| crystal | symmetry | case | functional | result | experiment |
|---|---|---|---|---|---|
| Na2CdGe2S6 | Cc | structure relaxed at the r²SCAN level | r2SCAN with independent particles and HSE06's gap, where absorption reaches 1 per μm | theoretical optical (excitonic) gap 3.57 eV | - |
| C14 Laves phase TiCr2 | - | - | r²SCAN | atomic volume 13 Å³/atom | volume = 14.05 Å³/atom (diffraction) |
| orthorhombic chromium arsenide | - | - | rVV10 | cell length a 5.574 Å; b lattice parameter 3.688 Å; cell length c 6.217 Å | a = 5.652, b = 3.465, c = 6.209 Å (powder X-ray diffraction, on the paper's own axes) |
| Pb3BiV3O12 | Cc | - | B3LYP | theoretical smallest direct gap 4.36 eV | - |
| Zr2InC MAX phase | - | - | HSE06+D3 | cell length a 3.305 Å; cell length c 14.793 Å | a = 3.349 Å (powder, X-ray diffraction) |
| zinc-blende mercury selenide | F-43m | - | r2SCAN0 | C33 66.9 GPa; C44 24.3 GPa; C66 24.3 GPa | C44 = 23 GPa (single crystal) |
| B1 sodium fluoride | - | - | GGA-PBEsol | NAC-corrected ω_max at Γ 401 cm^-1; LO phonon frequency at Γ 401 cm^-1 | zone-centre LO phonon = 422 cm⁻¹ (single crystal) |
| Ag | Fm-3m | - | r2SCAN0 | bulk elastic modulus 94 GPa | bulk modulus = 104 GPa (fcc) |
| CsLu7Se11 | Cmce | - | GGA-PBE | cell length a 16.082 Å; b lattice parameter 13.984 Å; cell length c 19.708 Å | a = 15.849, b = 13.858, c = 19.509 Å (293 K, diffraction, on the paper's own axes) |
| sodium borohydride | P42/nmc | - | r2SCAN0 | atomic volume 9 Å³/atom | - |
| CsCl-type CsI | Pm-3m | - | AM05 | TO phonon frequency at Γ 46.2 cm^-1 | zone-centre TO phonon = 61.3 cm⁻¹ (infrared absorption maximum) |
| cadmium oxide | Fm-3m | - | LAK | TO phonon frequency at Γ 245 cm^-1 | zone-centre TO phonon = 270 cm⁻¹ (cubic) |